Simulation summary

In the lab, unstrained Ca3BN3 (P4/mmm) shows a = 3.549, c = 8.214 Å (diffraction). DFT-PBEsol predicts that Ca3BN3 [No. 123] (uniaxial [100] strain of +1.5%) has a c of 8.038 Å, a ρ of 2.841 g/cm3, a ⟨dNN⟩ of 1.895 Å, a minimum first-shell distance around N of 1.353 Å, a longest N–X distance (X = first-shell neighbor) of 2.509 Å and an avg. transverse strain εT of -0.318 %.
DFT-PBEsol predicts that Ga5InN6 [No. 146] has a lowest zone-centre optic mode frequency (negative when imaginary) of 120.5 1/cm.
optB86b-vdW gives an ultrathin sheet of VSnSe4 (both in-plane lattice constants changed by +1.5%) a density of states within about 0.2 eV of the Fermi energy of 0.505 states/eV per atom, a spin polarization near EF of 57.02 % and a maximum local spin moment of 0.925 μB.
PET-MAD-S 1.6+D3(BJ) (machine-learned potential) predicts that KLiSb2F12 [No. 166] (remark: without LO-TO splitting) has a highest Γ-point phonon frequency of 703 1/cm.
DFT-PBEsol predicts that In3NTe3 [No. 189] (using the Sc3NTe3 cell parameters) has a computed Eg of 0.00 eV.
DFT-PBEsol predicts that GaVCGe [No. 156] has a density of states within about 0.2 eV of the Fermi energy of 0.605 states/eV per atom, a spin polarization near EF of 7.91 % and a maximum local spin moment of 1.138 μB.
As measured, unstrained Si (4-layer polytype, P63/mmc) has a highest zone-centre phonon of 516 cm⁻¹ (powder, Raman at room temperature). PET-OMAD-S (machine-learned potential) predicts that lonsdaleite silicon ((10-10) plane strained biaxially by -0.5%) (remark: without LO-TO splitting) has a highest Γ-point phonon frequency of 503 1/cm.
In the lab, NiSi2 (Fm-3m) shows a volume of 13.17 Å³/atom (diffraction). DFT-PBE gives NiSi2 (nickel disilicide) [No. 139] an atomic volume of 12.9 Å3/atom.
DFT (LDA) predicts that MgCu4Sn [No. 216] (uniaxial [110] strain of -1%) has a density of states within about 0.2 eV of the Fermi energy of 0.147 states/eV per atom.
HSE06@PBE predicts that AlGe2TaO6 [No. 225] (P = 2.5 GPa) has a computed lowest direct bandgap of 3.187 eV.
rev-vdW-DF2 gives FeTe (iron(II) telluride) [No. 129] (using the FeSe cell parameters) a magnetic moment of 0.93 μB per atom.
MACE-MPA-0 (machine-learned potential) gives Zn4SSeTe2 [No. 10] a formation energy per atom of -0.30 eV per atom.
SevenNet-l3i5 (machine-learned potential) predicts that VNbO4 [No. 115] has a lowest zone-centre optic mode frequency (negative when imaginary) of -164.4 1/cm.
PET-OMat-S (machine-learned potential) gives Ba2NbTiO6 [P4/mmm] (+4.5% shear strain between [100] and [001]) a strain energy of 8.169 meV/atom and a shear stress of 4.257 GPa.
DFT-PBEsol predicts that CoNi4Si10 [No. 87] (P = 2.5 GPa) has a density of states within about 0.4 eV of the Fermi energy of 0.225 states/eV per atom.
DFT-PBEsol predicts that cubic antiperovskite Na3OCl ((111) plane strained biaxially by -1%) has a directionally averaged hole effective mass (harmonic mean) of 1.633 m₀, a strain energy of 0.877 meV/atom and an average of the two in-plane principal stresses (tension taken as positive) of -0.701 GPa.
LDA (VWN) gives FeCo2Ni [Pmm2] a magnetic moment of 1.52 μB per atom.
Measurements on Mg0.5Zn0.5O (alloy) find a band gap of 4.5 eV (film, metastable solid solution). DFT-PBE gives MgZnO2 [No. 166] (+3.6% [11-20]/[1-100] shear strain) a computed Eg of 2.00 eV.
SevenNet-l3i5 (machine-learned potential) gives GaTaO4 (gallium tantalate) [No. 36] a lowest zone-centre optic mode frequency (negative when imaginary) of 39.08 1/cm.
PBE+D3(BJ) gives Bi2Se3 (bismuth(III) selenide) [No. 62] ((010) plane strained biaxially by -1.6%) a strain energy of 2.895 meV/atom and an average of the two in-plane principal stresses (tension taken as positive) of -1.084 GPa.
CHGNet 0.3.0 (machine-learned potential) predicts that In3AlP2As2 [Cm] (+4.5% biaxial strain in the (100) plane) has an atomic volume of 26.9 Å3/atom.
DFT (r2SCAN) predicts that beta-platinum dioxide [No. 58] ((001) plane strained biaxially by +2.4%) has an atomic volume of 11.1 Å3/atom.
SCAN predicts that InAl2AsBi2 [No. 8] (remark: doubtful: it includes the strain energy of another functional's geometry) has a formation energy per atom of -0.14 eV per atom.
DFT-PBEsol predicts that HfGe2SiO8 [No. 6] has an electron effective mass m* of 0.40 m₀.
DFT-PBE gives CoAgAlAs [No. 6] ((001) plane strained biaxially by -2.25%) a lattice parameter a of 6.479 Å, a lattice constant b of 2.923 Å, a c of 6.782 Å, a ρ of 7.288 g/cm3, a ⟨dNN⟩ of 2.444 Å and a minimum first-shell distance around Ag of 2.632 Å.
LDA+SOC gives WMoN2 [No. 187] ((0001) plane strained biaxially by +2.4%) a density of states within about 0.4 eV of the Fermi energy of 0.461 states/eV per atom.
DFT (r2SCAN) predicts that LaH2F [No. 191] (uniaxial strain ∥ [11-20]: -3%, transverse dimensions constant) has a strain energy of 5.616 meV/atom and an applied uniaxial stress (σ > 0 for tension) of -3.497 GPa.
PBE+U gives InCoO2 [No. 92] an atomic volume of 15.4 Å3/atom.
DFT-PBE predicts that Al4C2Ge [No. 160] (P = 9 GPa) (remark: doubtful: the k-mesh, or the interpolation on it, may be too coarse) has a lattice parameter a of 3.172 Å, a c of 32.28 Å, a minimum first-shell distance around Al of 1.859 Å and a longest Al–X distance (X = first-shell neighbor) of 2.294 Å.
SevenNet-l3i5 (machine-learned potential) gives CoBC [P-6m2] (remark: doubtful: it relaxed to a cell whose proportions differ from the given one's by over 8%) an atomic volume of 7.0 Å3/atom.
DFT-PBE gives AgBiPI [Pm] (at 1.5 GPa) (remark: doubtful) a density of states within about 0.2 eV of the Fermi energy of 0.257 states/eV per atom.
PET-OMAD-S (machine-learned potential) gives Sn2SSe [No. 166] ((10-10) plane strained biaxially by -3%) (remark: without LO-TO splitting) a highest Γ-point phonon frequency of 182 1/cm.